First-principles data

## Al5N2As2Sb (space group R3m)
PET-OMAD-S (machine-learned potential) results
remark: without LO-TO splitting
ω_max(Γ): 685 1/cm

## Mg2H2O3 (space group P-3m1), -2% uniaxial strain along [11-20]
rVV10 results
remark: without LO-TO splitting
ω_max(Γ): 3742 1/cm

## Rh2Re (space group Cmcm), biaxial ε_∥ = +2%, (010) plane
DFT (PBEsol) results
remark: without LO-TO splitting
ω_max(Γ): 244 1/cm

## V6AlSn (space group Amm2)
DFT (PBEsol) results
remark: without LO-TO splitting
ω_max(Γ): 373 1/cm

## RuY2Ca (space group P4/mmm)
DFT (PBEsol) results
remark: without LO-TO splitting
ω_max(Γ): 192 1/cm

## Al2Ga2InN5 (space group R3m)
DFT (PBEsol) results
remark: without LO-TO splitting
ω_max(Γ): 803 1/cm

## lanthanum fluorosulfide (space group P63/mmc)
r2SCAN meta-GGA results
remark: without LO-TO splitting
ω_max(Γ): 330 1/cm

## CdCaOS (space group P63mc), in the CaCdOSe lattice
r2SCAN meta-GGA results
remark: without LO-TO splitting
ω_max(Γ): 518 1/cm

## Fe7Pd2 (space group P-31m)
DFT (PBEsol) results
remark: doubtful: the cells may be in different spin or electronic states, so their differences needn't come from the stated change; without LO-TO splitting
ω_max(Γ): 291 1/cm

## AlGa2InAs4 (space group I-4)
PET-OMAD-S (machine-learned potential) results
remark: without LO-TO splitting
ω_max(Γ): 331 1/cm

## TiCsO6Cl (space group P312)
DFT (PBEsol) results
remark: without LO-TO splitting
ω_max(Γ): 741 1/cm

## SnNiPdTi (space group F-43m)
HSE06 hybrid DFT results
remark: without LO-TO splitting
ω_max(Γ): 204 1/cm

## Hg3La2Sr (space group P4/mmm)
HSEsol results
remark: without LO-TO splitting
ω_max(Γ): 109 1/cm

## Sn2Ni2ScLa (space group P-3m1), under 3 GPa pressure
DFT-LDA results
remark: without LO-TO splitting
ω_max(Γ): 238 1/cm

## Ba2ScLiO4 (space group P4/mmm)
MACE-MPA-0 (machine-learned potential) results
remark: without LO-TO splitting
ω_max(Γ): 853 1/cm

## Al2InP2N (space group P3m1)
r2SCAN meta-GGA results
remark: without LO-TO splitting
ω_max(Γ): 695 1/cm

## alpha-PbO (space group P4/nmm), +0.8% uniaxial strain along [100]
r²SCAN+rVV10 results
remark: without LO-TO splitting
ω_max(Γ): 422 1/cm

## scheelite lutetium orthovanadate, under 5 GPa pressure
HSE06 hybrid DFT results
remark: without LO-TO splitting
ω_max(Γ): 890 1/cm
experiment: LuVO4 (I41/a) at ambient pressure: highest zone-centre phonon = 830 cm⁻¹ (Raman)

## alpha′-Ag3In (space group Pm-3m), +3.6% shear strain between [110] and [001]
DFT (PBEsol) results
remark: without LO-TO splitting
ω_max(Γ): 161 1/cm

## diiron carbide (space group I4/mcm)
r2SCAN meta-GGA results
remark: without LO-TO splitting
ω_max(Γ): 456 1/cm

## LaMgNO (space group Pmc21)
DFT (PBEsol) results
remark: without LO-TO splitting
ω_max(Γ): 517 1/cm

## CuYSTe (space group R-3m)
vdW-DF2 results
remark: without LO-TO splitting
ω_max(Γ): 275 1/cm

## NbRb2F4 (space group I4/mmm)
r2SCAN meta-GGA results
remark: without LO-TO splitting
ω_max(Γ): 498 1/cm

## WLu6S12 (space group R-3)
SevenNet-0 (machine-learned potential) results
remark: without LO-TO splitting
ω_max(Γ): 386 1/cm